| formula | space group | case | method | result | measured |
|---|---|---|---|---|---|
| monoclinic RbSnBr2F | Cm | - | DFT-HSE06 | formation energy per atom -1.68 eV atom⁻¹ | - |
| monoclinic Ba3WO6 | P21/c | - | DFT-HSE06 | calculated minimum direct band gap 4.40 eV | - |
| CsCl-type TlBr | Pm-3m | - | r2SCAN+rVV10 | density 7.68 g/cm^3; atomisation energy per atom 2.87 eV atom⁻¹ | density 7.557 g/cm³ (B2), cohesive energy 111.5 kcal/mol (experimental atomization energy per formula unit) |
| rhombohedral Be3ONF | R3m | - | r2SCAN+rVV10 | magnetic moment 0.00 μB per atom | - |
| MgIn2S4 | Fd-3m | - | r2SCAN+rVV10 | formation energy per atom -1.05 eV atom⁻¹ | - |
| orthorhombic Tl2Te3 | Immm | - | DFT-HSE06 | calculated minimum direct band gap 0.64 eV | Tl2Te3 (C2/c): band gap 0.68 eV |
| cubic KCaAs | F-43m | - | DFT-HSE06 | calculated bandgap 1.99 eV | - |
| Cs4Pb4Sn5 | I4mm | - | DFT-PBE | calculated minimum direct band gap 1.22 eV | - |
| orthorhombic CsCu4S4I | Cmmm | - | DFT-r2SCAN | density 4.51 g/cm^3; atomisation energy per atom 3.38 eV atom⁻¹; DOS at the Fermi level 0.936 per eV per atom | - |
| orthorhombic UHf2N4 | Cmcm | - | DFT-r2SCAN | density 12.23 g/cm^3; atomisation energy per atom 7.19 eV atom⁻¹ | - |
| tetragonal Ba4MgSb2Te2 | P-4m2 | - | DFT-HSE06 | volume 40.3 Å3/atom | - |
| CoFeCr4S8 | F-43m | - | DFT-r2SCAN | density 3.93 g/cm^3; atomisation energy per atom 4.29 eV atom⁻¹ | - |
| monoclinic Mn3VO6 | C2 | - | r2SCAN+U | calculated bandgap 0.42 eV | - |
| VMnRh2 | Fm-3m | transition: Curie | PBE linear response | linear-response Curie–Weiss temperature Θ_CW 443 K; magnon bandwidth from linear-response theory 90 meV | - |
| tetragonal BaCrCl4 | I41/a | - | DFT-PBE | maximum local magnetic moment 3.30 μB; saturation magnetization 0.00 T; magnetic energy difference ΔE = E_other − E_FM (lowest-energy other order) -0.4 meV per magnetic atom | - |
| GdRh6SnB2 | Fm-3m | - | DFT-r2SCAN | volume 14.3 Å3/atom | - |
| cubic Cs2LiAlF6 | Fm-3m | - | r2SCAN+rVV10 | volume 14.9 Å3/atom | - |
| LaNiO3 | I4/mcm | - | r2SCAN+U | magnetic moment 0.20 μB per atom | - |
| MnTe | Cm | - | DFT-r2SCAN | formation energy per atom -0.50 eV atom⁻¹ | MnTe (P63/mmc): formation enthalpy -108.7 kJ/mol (298 K) |
| (H2OCl)(SO3Cl) | Cm | - | r2SCAN+rVV10 | volume 14.2 Å3/atom | - |
| K3SbS3 | R3c | - | DFT-PBE | magnetic moment 0.00 μB per atom | - |
| trigonal Ca2O(OH)2 | P-3m1 | - | r2SCAN+rVV10 | magnetic moment 0.00 μB per atom | - |
| rhombohedral Sr3TaO4(PO4) | R3m | - | r2SCAN+rVV10 | volume 14.1 Å3/atom | - |
| cubic perovskite CsCaF3 | Pm-3m | - | r2SCAN+rVV10 | formation energy per atom -3.80 eV atom⁻¹ | - |